DFT results

Crystal & Symmetry & System & Method & Remark & Result & observed \\
\hline
Ca3SeC3 & Cmmm & - & HSE06 & - & volume 21 Å³ per atom & - \\
Cu₃Mo₃Rh₂ & P4̄m2, #115 & - & HSE06 & - & density of states within about 0.2 eV of the Fermi level 0.477 states/eV per atom & - \\
La2Ni4ZnGe3 & P-4m2 & - & HSE06 & - & formation energy -0.7 eV per atom & - \\
AgBiF4 & I41/amd & +2.4% biaxial strain in the (001) plane, other dimensions held & r²SCAN & - & energy relative to the unstrained cell 9.024 meV/atom; mean in-plane stress, positive in tension 3.756 GPa & - \\
WTi2MoC4 & R3m & - & r²SCAN & - & formation energy -0.5 eV per atom & - \\
wurtzite TeZn & P6₃mc, #186 & +3.38% [11̄00]/[112̄0] shear strain & PBEsol & - & computed band gap 1.2 eV & TeZn (P63mc): band gap = 2.3 eV (nanostructure, micro-photoluminescence of single nanowires at room temperature) \\
CaRuSn & P4/nmm & - & LAK & - & volume 25 Å³ per atom & - \\
Sn₂YZr & Pm, #6 & - & PBEsol & - & density of states within about 0.4 eV of the Fermi level 0.453 states/eV per atom; highest zone-centre vibration of the computed cell 214.7 cm⁻¹ & - \\
CdS₂Se₂Zn₃ & Amm2, #38 & - & vdW-DF3-opt1 & - & hole mass (harmonic mean over directions) 0.285 m_e & - \\
AgAuPt₂ & P2/m, #10 & -1% isotropic strain within the (001) plane & rev-vdW-DF2 & - & density of states within about 0.2 eV of the Fermi level 0.471 states/eV per atom; mean Fermi velocity 6.571 10⁵ m/s; energy relative to the unstrained cell 3.431 meV/atom; mean in-plane stress, positive in tension -3.629 GPa & - \\
BP & P6₃/mmc, #194 & - & PBEsol & - & formation energy 0.7 eV per atom & BP (F-43m): formation enthalpy = -115 kJ/mol (give or take 0.024, from β-rhombohedral boron and white phosphorus, at 298 K, by fluorine combustion calorimetry) \\
AlBO₄Zn & I4̄, #82 & - & B1WC & - & computed smallest direct gap 6.082 eV & - \\
Au₃Se₄Ta & P4̄3m, #215 & - & TPSSh & - & computed band gap 1.2 eV & - \\
KYIn2I6 & R3 & - & r²SCAN & - & hole mass (harmonic mean over directions) 0.986 m_e; highest zone-centre vibration of the computed cell 152.6 cm⁻¹ & - \\
Mn₃Si₂W₃ & R32, #155 & - & MACE-MPA-0 (machine-learned potential) & - & formation energy -0.2 eV per atom & - \\
Mo₃Nb₂ & C2/m, #12 & - & RPA@r2SCAN & - & formation energy -0.1 eV per atom & - \\
AgBa₂Si & R3m, #160 & - & optB86b-vdW & - & volume 39 Å³ per atom & - \\
In₄O₈Sn & C2/m, #12 & uniaxial [001] strain of -0.8% & r2SCAN+rVV10 & - & computed band gap 1.9 eV & - \\
Zn2N & Pnnm & - & r²SCAN & without LO-TO splitting & highest zone-center phonon 405 cm⁻¹ & - \\
SrGa4Se7 & C2/c & - & MACE-MPA-0+D3(BJ) (machine-learned potential) & - & lowest optical phonon at the zone centre (negative if imaginary) 18.46 cm⁻¹ & - \\
AuCuIn2Te4 & I-42m & - & r²SCAN & - & volume 32 Å³ per atom & - \\
rock-salt HfN & - & - & HSE03 & - & volume 12 Å³ per atom & volume = 11.53 Å³/atom (diffraction) \\
BaCaO₆SnTi & F4̄3m, #216 & - & mBEEF & doubtful & hole mass (harmonic mean over directions) 1.188 m_e & - \\
Zr4O2SbS & P-6m2 & - & r²SCAN & - & formation energy -1.8 eV per atom & - \\
Co₂FeZn & Fm3̄m, #225 & - & vdW-DF-cx & - & formation energy 0.0 eV per atom & - \\
Nb₂Si & I4/mcm, #140 & - & r2SCAN+SOC & - & volume 16 Å³ per atom & - \\
AuPd₂Zn & I4/mmm, #139 & - & r²SCAN & - & volume 15 Å³ per atom & - \\
C₃Ge₂Si₃ & P3m1, #156 & +1.5% [112̄0]/[11̄00] shear strain & PET-OMAD-S (machine-learned potential) & - & lowest optical phonon at the zone centre (negative if imaginary) 97.22 cm⁻¹ & - \\
Cu2In2SeSTe2 & C2 & - & MACE-MPA-0+D3(BJ) (machine-learned potential) & - & formation energy -0.3 eV per atom & - \\
HfZrB4 & Immm & - & BEEF-vdW & - & density of states within about 0.2 eV of the Fermi level 0.105 states/eV per atom & - \\
CaF2-type CoSi₂ & - & - & LAK & - & volume 13 Å³ per atom & volume = 12.87 Å³/atom (diffraction) \\
high-pressure clinoenstatite (MgSiO3) & C2/c & at 8 GPa & HSE06 & without LO-TO splitting & highest zone-center phonon 1116 cm⁻¹ & MgSiO3 (R-3) at ambient pressure: highest zone-centre phonon = 802 cm⁻¹ (powder, 293 K, Raman spectroscopy) \\